First-principles data

| Compound | Space group | Case | Method | Mean atomic volume [A^3/atom] | experimental value |
|---|---|---|---|---|---|
| CdRbSbCl6 | P312 | - | r2SCAN+SOC | 33.1 | - |
| Ti3VC3N | Amm2 | - | SevenNet-l3i5 (machine-learned potential) | 9.8 | - |
| D022 niobium trialuminide | - | -1% uniaxial strain along [100] | DFT-PBEsol | 15.6 | - |
| YMoN3 | Ama2 | +1.5% biaxial strain in the (010) plane | PET-OMat-S (machine-learned potential) | 15.0 | - |
| SnIn2Ni3 | P6/mmm | - | AM05 | 16.7 | - |
| TiAg2Au | I4/mmm | - | WC | 16.5 | - |
| Nb3Ta2TiN6 | P3m1 | - | DFT-HSE06 | 10.5 | - |
| ScInRb2S4 | P2/m | - | MACE-MPA-0 (machine-learned potential) | 25.4 | - |
| B2 rhodium aluminide | Pm-3m | +2% biaxial strain in the (111) plane | DFT-r2SCAN | 13.6 | - |
| CuAgV2O6 | R3 | - | DFT-r2SCAN | 10.8 | - |
| GaPd2SrP | I4mm | - | DFT-PBEsol | 18.3 | - |
| Sn2NbHf3 | Amm2 | - | MACE-MPA-0 (machine-learned potential) | 21.0 | - |
| Nb2HfO4 | I4_1/amd | - | HISS | 10.9 | - |
| SNF | P-421c | at 2 GPa | r2SCAN+rVV10 | 13.0 | - |
| cubic zirconium carbide | - | +1% uniaxial strain along [111] | rSCAN | 13.1 | unstrained ZrC (Fm-3m): volume = 12.98 Å³/atom (298 K, diffraction) |
| Mo4TaTi | Cmmm | - | r2SCAN+SOC | 16.0 | - |
| ZrHf5O6 | P-6 | - | DFT-r2SCAN | 12.5 | - |
| GaAlMgO4 | Cmc2_1 | - | MACE-MPA-0+D3(BJ) (machine-learned potential) | 9.0 | - |
| Cd3Hg2SeTe4 | R3m | -0.8% biaxial strain in the (10-10) plane | DFT-HSE06 | 33.8 | - |
| NiZrTi2 | P4/mmm | - | r2SCAN+rVV10 | 16.4 | - |
| TiNbIn | I4mm | - | PET-OMat-S (machine-learned potential) | 19.1 | - |
| SnAlAgTe4 | I-4 | - | DFT-PBEsol | 32.1 | - |
| Rb4HCl3 | Cmmm | at 8 GPa | DFT-PBEsol | 25.3 | - |
| AgRuY2C | P4/mmm | - | MACE-MPA-0 (machine-learned potential) | 19.8 | - |